DFT results

Q: What does HSE06 hybrid DFT give for Cs4Br2ClF in I4/mmm?
A: The theoretical least direct gap is 5.94 eV.

Task: estimate the optB86b-vdW result for RuSiI in P4/nmm.
Answer: density 5.23 g/cm³, energy above competing phases 426 meV/atom and states at Fermi level 0.91 per eV per atom

Q: What does HSE06 hybrid DFT give for LiBaBi in P6_3/mmc?
A: The energy of formation is -1.0 eV/atom.

Task: estimate the r2SCAN+rVV10 result for Rb2NbCl4F2 in C2/m.
Answer: largest atomic moment 0.41 μB, magnetisation 0.00 T and lead of parallel spins over the best other order -4 meV per magnetic atom

Q: What does r2SCAN meta-GGA give for MnFeB in C2/m?
A: The largest atomic moment is 2.55 μB, the magnetisation is 0.00 T, the size of the spin polarisation at Fermi level is 0.0 % and the lead of parallel spins over the best other order is -5 meV per magnetic atom.

Task: estimate the r2SCAN+U result for LiCrMoO4 in C2/c.
Answer: density 4.73 g/cm³ and energy above competing phases 60 meV/atom

Task: estimate the r2SCAN meta-GGA result for Pd6PbTe2 in I4mm.
Answer: net moment 0.0 μB/atom

Q: What does r2SCAN meta-GGA give for GdZr2B6 in P6/mmm?
A: The bulk modulus is 211 GPa.

Q: What does HSE06 hybrid DFT give for ZnAl2Se4 in I-42m?
A: The theoretical least direct gap is 3.07 eV and the density is 4.27 g/cm³.
Experimentally, ZnAl2Se4 (I-4) has a band gap of 3.52 eV (13 K, optical energy gap) and a density of 4.37 g/cm³ (direct experimental density, not x-ray).

Q: What does HSE06 hybrid DFT give for BaAc2Th2O8 in R-3m?
A: The theoretical band gap is 4.4 eV.

Task: estimate the r2SCAN+D4 result for Nb3Br8 in P3m1.
Answer: largest atomic moment 0.19 μB, magnetisation 0.00 T and lead of parallel spins over the best other order -2 meV per magnetic atom

Q: What does r2SCAN+rVV10 give for KPtSi2 in R-3m?
A: The net moment is 0.0 μB/atom.